Compound & Symmetry & System & Method & Remark & Result & observed \\
\hline
GeSi$_{3}$C$_{3}$Sn & P1, No. 1 & substitutional phosphorus on the carbon site (site 6 of 6), 1 of 12 replaced & r2SCAN & - & electronic density of states near the Fermi level (within about 0.4 eV) 0.158 states/eV per atom & - \\
Sb$_{4}$SeTe$_{5}$ & P2/m, No. 10 & - & r²SCAN+D3(BJ) & - & 50th-percentile optical transition energy 1.792 eV & - \\
ZrPdAs & P31m, No. 157 & substitutional titanium on the zirconium site, 1 of 9 replaced & rev-vdW-DF2 & doubtful: it includes the strain energy of another functional's geometry & substitution energy E$_{sub}$ 0.67 eV & - \\
IrPt$_{3}$ & Pm$\bar{3}$m, No. 221 & neutral iridium-on-platinum antisite, Ir-rich environment, 32 atoms per supercell & r²SCAN+SOC & - & E$_{f}$ 0.20 eV & - \\
cubic niobium stannide & - & substitutional germanium on the tin site, 1 of 8 replaced & r2SCAN & - & substitution energy E$_{sub}$ -0.43 eV & - \\
H$_{3}$Sn$_{2}$PCO$_{3}$Cl$_{2}$ & P$\bar{1}$, No. 2 & substitutional silicon on the phosphorus site, 1 of 4 replaced & optB88-vdW & - & M$_{tot}$ per cell 1 μB; maximum spin magnetic moment on a single atom 0.375 μB & - \\
AlB2-type VB2 & P6/mmm & (10-11) surface, 11.7 Å film & r²SCAN+D3(BJ)-ATM & - & calculated energy band gap 0.00 eV & bulk VB2 (P6/mmm): band gap 0 eV (a metal, no gap) \\
B2 VRu & - & substitutional manganese on the vanadium site, x_Mn = 6.25% & TM & doubtful: the cells may be in different spin or electronic states, so their differences needn't come from the stated change & electronic density of states near the Fermi level (within about 0.4 eV) 1.230 states/eV per atom & - \\